First-principles data

Within B1WC, Cd2Hg2ZnSe5 (I-4m2, tetragonal) is found to have a calculated band gap of 0.66 eV.
Within N12, Rb3CrH6 (Fm-3m, cubic) is found to have a calculated band gap of 1.80 eV.
Ba2WTiO6 (Fm-3m, cubic) was studied in DFT-HSE06, where its calculated band gap equals 0.00 eV.
CsCl3 (R-3m, rhombohedral) was studied in TPSS, where its calculated band gap equals 2.96 eV.
C2H18ZnN2O12S2 (P-1, triclinic) (at 1 GPa) was studied in DD-RSH-CAM+SOC, where its calculated band gap equals 10.44 eV.
AgAuIn4 (Amm2, orthorhombic) was studied in DFT-HSE06, where its calculated band gap equals 0.00 eV.
La2LuSn2 (Immm, orthorhombic) (on the lattice of La2ScSn2) was studied in DFT-HSE06, where its calculated band gap equals 0.00 eV.
Cd2SnSe3S (Cm) (+3.6% uniaxial strain along [001], other dimensions held) was studied in DFT-r2SCAN, where its calculated band gap equals 1.58 eV.
Within DFT-r2SCAN, beta-Cr2N (P-31m) is found to have a calculated band gap of 0.00 eV. In the lab, it shows a band gap of 0 eV (metallic, no gap).
Ba2HgSe2F2 (P-4m2, tetragonal) was studied in DFT-PBEsol, where its calculated band gap equals 1.25 eV.
Within DFT-HSE06, antiperovskite Ti3AlN (-1.5% biaxial strain in the (111) plane) is found to have a calculated band gap of 0.00 eV.
Within HSE06+D3(BJ), CuSnSb (I4mm, tetragonal) is found to have a calculated band gap of 0.00 eV.
Within vdW-DF-cx, CuPd4Se (C2/m, monoclinic) is found to have a calculated band gap of 0.00 eV.
Within DFT-HSE06, tetragonal strontium zirconium oxide (at 12 GPa) is found to have a calculated band gap of 5.51 eV.
Sc2P2Se3Te3 (Pm, monoclinic) (at 4 GPa) was studied in GW (G0W0@HSE06) (remark: doubtful), where its calculated band gap equals 0.45 eV.
Within DFT-r2SCAN, AgCu8 (P-31m, trigonal) is found to have a calculated band gap of 0.00 eV.
Within DFT-HSE06, Nb8Ag (I4/mmm, tetragonal) is found to have a calculated band gap of 0.00 eV.
Within DFT-HSE06, Zn2TlAlCl4 (Cm, monoclinic) (on the lattice of Hg2TlAlCl4) is found to have a calculated band gap of 1.25 eV.
Within vdW-DF-cx, Ba2Ga3Al4Ge (P-4m2, tetragonal) is found to have a calculated band gap of 0.00 eV.
beta-germanium(IV) nitride (P63/m, hexagonal) (+3% biaxial strain in the (11-20) plane, other dimensions held) was studied in DFT-r2SCAN, where its calculated band gap equals 1.92 eV.
MgZn3STe3 (Amm2, orthorhombic) (-1% uniaxial strain along [100]) was studied in BLYP, where its calculated band gap equals 0.53 eV.
Within DFT-r2SCAN, Ge6SiC (P3m1) (-3.6% biaxial strain in the (0001) plane) is found to have a calculated band gap of 0.00 eV.
Within optB88-vdW, AuNi2InSn4 (P-3m1) is found to have a calculated band gap of 0.00 eV.
Nb3S2 (I4/mmm) was studied in LDA (VWN), where its calculated band gap equals 0.00 eV.
Within DFT (LDA), Fe2Pt7 (Fmmm, orthorhombic) is found to have a calculated band gap of 0.00 eV.
Within DFT-HSE06, CdTiO3 (Pnma) is found to have a calculated band gap of 3.71 eV. Experimentally, CdTiO3 (Pnma) has a band gap of 2.8 eV (powder, diffuse reflectance).
HfTa3 (Fm-3m, cubic) was studied in DFT-PBEsol, where its calculated band gap equals 0.00 eV.
Zn4S2SeTe (P3m1) was studied in DFT-r2SCAN, where its calculated band gap equals 0.78 eV.
Within DFT-PBEsol, Ni2FeGaN (P4/mmm, tetragonal) is found to have a calculated band gap of 0.00 eV.
Within HISS, Ti2Co5NiAl4 (I4/mmm, tetragonal) (+1.5% uniaxial strain along [001], other dimensions held) is found to have a calculated band gap of 0.00 eV.
CdBeSeTe (R3m) was studied in PBEsol+D3(BJ), where its calculated band gap equals 0.46 eV.
W3In (P4/mmm) was studied in DFT-HSE06, where its calculated band gap equals 0.00 eV.